Calculated properties

Pb$_3$Mg$_2$S$_3$Se$_2$ in Imm2, No. 44, at 6 GPa
functional: HSE06
volume per atom: 22.2 Å3/atom

BaSb in Fm-3m, No. 225
functional: vdW-DF-cx
volume per atom: 42.4 Å3/atom

BiBa$_2$I in P4/mmm, No. 123
functional: WC
volume per atom: 42.5 Å3/atom

MgAg$_2$SiO$_4$ in I-4, No. 82, at 4 GPa
functional: PBEsol
volume per atom: 12.4 Å3/atom

Co$_4$MoNb$_5$ in P4/mmm, No. 123, -1.5% biaxial strain in the (001) plane
functional: PBEsol
volume per atom: 14.0 Å3/atom

Zn2CuGaSe4 in Amm2
functional: r2SCAN
volume per atom: 22.5 Å3/atom

AlScAgLiSe$_4$ in Ama2, No. 40
functional: r2SCAN
volume per atom: 25.5 Å3/atom

germanium tetrafluoride in C2/c, No. 15, +2% biaxial strain in the (010) plane
functional: PET-OMAD-S+D3(BJ) (machine-learned potential)
volume per atom: 15.4 Å3/atom
lab value: unstrained GeF4 (I-43m): volume 16.50 Å³/atom (diffraction)

Pd$_{11}$Zr$_9$ in I4/m, No. 87
functional: PBEsol
volume per atom: 17.9 Å3/atom

LiMgSrSi$_2$ in P4$_2$/mmc, No. 131
functional: PBEsol
volume per atom: 21.2 Å3/atom

Na$_2$CsP in R3m, No. 160
functional: r2SCAN
volume per atom: 34.9 Å3/atom

C$_{14}$H$_8$S$_2$ in P2$_1$/c, No. 14
functional: HSE06+D3(BJ)
volume per atom: 10.8 Å3/atom
lab value: volume 11.02 Å³/atom (123 K, diffraction)

Y8CoAg2 in C2/m, +0.75% uniaxial strain along [001]
functional: r2SCAN
volume per atom: 26.9 Å3/atom

Cd3MgS2Se2 in Cmmm, +0.5% uniaxial strain along [010]
functional: r2SCAN
volume per atom: 21.2 Å3/atom

Cd$_3$BeS$_4$ in I-42m, No. 121, +2% uniaxial strain along [110]
functional: HSE06
volume per atom: 22.2 Å3/atom

GaAlBAs2P in P1, P1 order with 50% unlike pairs
functional: PET-OMat-S+D3(BJ) (machine-learned potential)
volume per atom: 18.6 Å3/atom